Simulation summary

Crystal	Space group	Case	Theory	Result	observed
ZnTe	-	-1.5% (001) biaxial strain	DFT (PBEsol)	G_VRH 24.12 GPa; VRH-averaged elastic modulus E 63.15 GPa; elastic strain energy 3.419 meV/atom; ν (Hill average) 0.309; longitudinal wave velocity of the polycrystalline aggregate 3.874 km/s	unstrained ZnTe (F-43m): shear modulus = 23.5 GPa, Young's modulus = 61.3 GPa (bulk sample, nanoindentation), Poisson's ratio = 0.3 (isotropic average of measured elastic constants), longitudinal speed of sound = 3.8 km/s (298 K)
trigonal ordered Sc0.5Al0.5N	P3m1	-	DFT (PBEsol)	G_VRH 62.40 GPa; VRH-averaged elastic modulus E 165.9 GPa; elastic stiffness constant C11 271.6 GPa; elastic stiffness constant C12 126.5 GPa; elastic stiffness constant C13 133.0 GPa	-